Computed values

Ta3WC2 in P-3m1
functional: r2SCAN
bulk modulus K: 286 GPa

Hf9Mo4Si in P6_3/mmc
functional: r2SCAN
bulk modulus K: 145 GPa

lithium tetrathioantimonate (Li3SbS4) in Pmn2_1
functional: r2SCAN+rVV10
bulk modulus K: 32 GPa

DyNiRh in Imma
functional: r2SCAN
bulk modulus K: 152 GPa

wurtzite ZnTe in P63mc
functional: r2SCAN
bulk modulus K: 49 GPa
expt.: ZnTe (F-43m): bulk modulus 51 GPa

BaYIn2 in P4/mmm
functional: r2SCAN+rVV10
bulk modulus K: 41 GPa

LiBaYTe3 in Cmcm
functional: r2SCAN+rVV10
bulk modulus K: 37 GPa

Zr4PbC2 in Cmcm
functional: r2SCAN+rVV10
bulk modulus K: 156 GPa

MnPt2Se6 in P-31m
functional: r2SCAN+rVV10
bulk modulus K: 43 GPa

TaMo5 in C2/m
functional: r2SCAN
bulk modulus K: 263 GPa

Ti4PdZn in P4/mmm
functional: r2SCAN+rVV10
bulk modulus K: 138 GPa

SrWN3 in P2_1/c
functional: r2SCAN
bulk modulus K: 80 GPa

Cd2Sn2BiP3 in C2
functional: r2SCAN+rVV10
bulk modulus K: 56 GPa

AgCdInS3 in P2_1
functional: r2SCAN
bulk modulus K: 59 GPa

InWO4 in Cmmm
functional: r2SCAN+rVV10
bulk modulus K: 220 GPa

Pd2AgBi in Pmma
functional: r2SCAN+rVV10
bulk modulus K: 127 GPa

MgPuO4 in Cmmm
functional: r2SCAN
bulk modulus K: 136 GPa

Nb2Te2S in P21/m
functional: r2SCAN+rVV10
bulk modulus K: 37 GPa

MgTi3 in Pm-3m
functional: r2SCAN
bulk modulus K: 83 GPa

Hg2OS in I-42d
functional: r2SCAN
bulk modulus K: 74 GPa

Ba2Mg6Si3 in C2/m
functional: r2SCAN
bulk modulus K: 33 GPa

ScNi4P3 in P4/mmm
functional: r2SCAN
bulk modulus K: 180 GPa

Au2ZnAl in Fm-3m
functional: r2SCAN
bulk modulus K: 138 GPa

Ca2HgZnSe4 in I-42m
functional: r2SCAN
bulk modulus K: 43 GPa

Pd4CuSb in Cmmm
functional: r2SCAN
bulk modulus K: 159 GPa

HfAl2Ge in I-4m2
functional: r2SCAN+rVV10
bulk modulus K: 115 GPa

Li10BaMg2 in Fmmm
functional: r2SCAN+rVV10
bulk modulus K: 15 GPa

Sc10Ga3Sb3 in P-62m
functional: r2SCAN+rVV10
bulk modulus K: 82 GPa

Pb2CdBr6 in P-31m
functional: r2SCAN+rVV10
bulk modulus K: 17 GPa

Sr2AgIn3 in Cm
functional: r2SCAN
bulk modulus K: 42 GPa

Ti11O18 in P1
functional: r2SCAN+rVV10
bulk modulus K: 211 GPa

Ni2Cu3Ga8 in R-3m
functional: r2SCAN
bulk modulus K: 114 GPa